[DFT-PBE] B2 RuSc (Pm-3m), under 8 GPa pressure (remark: without LO-TO splitting): top zone-centre optical mode = 228 cm-1
[DFT-PBE] zinc-blende AlAs (F-43m) (remark: without LO-TO splitting): top zone-centre optical mode = 346 cm-1 [measured: highest zone-centre phonon 363 cm⁻¹ (zinc blende, Raman)]
[PET-OMat-S (machine-learned potential)] orthorhombic W2TiCN2 (Amm2) (remark: without LO-TO splitting): top zone-centre optical mode = 667 cm-1
[DFT (LDA)] 1T-platinum(IV) selenide (P-3m1) (remark: without LO-TO splitting): top zone-centre optical mode = 219 cm-1
[DFT-PBE] LiRuN (P63mc) (remark: without LO-TO splitting): top zone-centre optical mode = 619 cm-1
[DFT-PBEsol] GeBi2Te4, atomically thin sheet (remark: without LO-TO splitting): top zone-centre optical mode = 178 cm-1
[DFT-PBE] tetragonal Al2AsSb (P-4m2) (remark: without LO-TO splitting): top zone-centre optical mode = 349 cm-1
[DFT-PBEsol] trigonal GaYN2 (P3m1) (remark: without LO-TO splitting): top zone-centre optical mode = 630 cm-1
[PET-MAD-S 1.6+D3(BJ) (machine-learned potential)] 1T-HfS2 (P-3m1), -3% biaxial strain in the (0001) plane (remark: without LO-TO splitting): top zone-centre optical mode = 337 cm-1 [measured: unstrained HfS2 (1T, P-3m1): highest zone-centre phonon 337.4 cm⁻¹ (single crystal, 300 K, Raman scattering)]
[DFT-PBEsol] bismuth trisulfide, atomically thin sheet, biaxially strained in plane by -2% (remark: without LO-TO splitting): top zone-centre optical mode = 292 cm-1
[DFT (r2SCAN)] rock salt thallous chloride (Fm-3m) (remark: without LO-TO splitting): top zone-centre optical mode = 75 cm-1 [measured: TlCl (Pm-3m): zone-centre TO phonon 63.71 cm⁻¹]
[MACE-MPA-0+D3(BJ) (machine-learned potential)] rhombohedral Zr3Si3N8 (R3) (remark: without LO-TO splitting): top zone-centre optical mode = 723 cm-1
[DFT-PBE] tetragonal SrBaO2 (P4/mmm) (remark: without LO-TO splitting): top zone-centre optical mode = 281 cm-1
[DFT-PBE] alpha-cobalt metal (P63/mmc) (remark: without LO-TO splitting): top zone-centre optical mode = 266 cm-1
[MACE-MPA-0 (machine-learned potential)] cubic strontium metaplumbate (Pm-3m) (remark: without LO-TO splitting): top zone-centre optical mode = 609 cm-1
[SCAN] fluorite-type CoSi2 (Fm-3m) (remark: without LO-TO splitting): top zone-centre optical mode = 345 cm-1
[PET-OMat-S (machine-learned potential)] zinc-blende GaN (F-43m), +1.2% biaxial strain in the (110) plane (remark: without LO-TO splitting): top zone-centre optical mode = 505 cm-1 [measured: unstrained GaN (F-43m): highest zone-centre phonon 552 cm⁻¹]
[SevenNet-l3i5 (machine-learned potential)] NaLiTa2O6 (R3) (remark: without LO-TO splitting): top zone-centre optical mode = 904 cm-1
[DFT-PBE] tetragonal potassium tetrabromoplatinate (P4/mmm), biaxially strained by +1.6% in the (001) plane (remark: without LO-TO splitting): top zone-centre optical mode = 219 cm-1 [measured: unstrained K2PtBr4 (P4/mmm): highest zone-centre phonon 232 cm⁻¹ (powder, far-infrared transmission)]
[DFT-PBE] BiAuNiSn (P3m1) (remark: without LO-TO splitting): top zone-centre optical mode = 182 cm-1
[DFT-PBE] tetragonal ZnNaAs (P4/nmm), biaxially strained by +0.75% in the (001) plane (remark: without LO-TO splitting): top zone-centre optical mode = 215 cm-1
[DFT-PBE] tetragonal Bi5GaIn4 (I-4m2) (remark: without LO-TO splitting): top zone-centre optical mode = 162 cm-1
[SevenNet-0 (machine-learned potential)] tetragonal NbRuSr2O6 (P4/mmm) (remark: without LO-TO splitting): top zone-centre optical mode = 703 cm-1
[DFT (r2SCAN)] rhombohedral SnPb (R-3m), biaxially strained by +3% in the (10-10) plane (remark: without LO-TO splitting): top zone-centre optical mode = 52 cm-1
[vdW-DF-cx] NiFe (Pm-3m) (remark: without LO-TO splitting): top zone-centre optical mode = 214 cm-1
[PET-MAD-S 1.6 (machine-learned potential)] rhombohedral HfYC2 (R-3m) (remark: without LO-TO splitting): top zone-centre optical mode = 585 cm-1
[MEAM (force field)] cubic aluminium nitride (F-43m), biaxially strained by -2% in the (111) plane (remark: without LO-TO splitting): top zone-centre optical mode = 839 cm-1 [measured: AlN (F-43m): highest zone-centre phonon 646 cm⁻¹ (film, infrared spectroscopic ellipsometry)]
[DFT-PBE] trigonal magnesium germanium nitride (P3m1) (remark: without LO-TO splitting): top zone-centre optical mode = 794 cm-1
[PET-OMat-S (machine-learned potential)] cubic RuGe2 (Fm-3m) (remark: without LO-TO splitting): top zone-centre optical mode = 172 cm-1
[DFT-PBEsol] PbHg2STe2 (P3m1) (remark: without LO-TO splitting): top zone-centre optical mode = 165 cm-1
[DFT (LDA)] trigonal MoTiN2 (P-3m1) (remark: without LO-TO splitting): top zone-centre optical mode = 638 cm-1
[MACE-MPA-0+D3(BJ) (machine-learned potential)] tetragonal ZrHfSr2O6 (I4/m) (remark: without LO-TO splitting): top zone-centre optical mode = 793 cm-1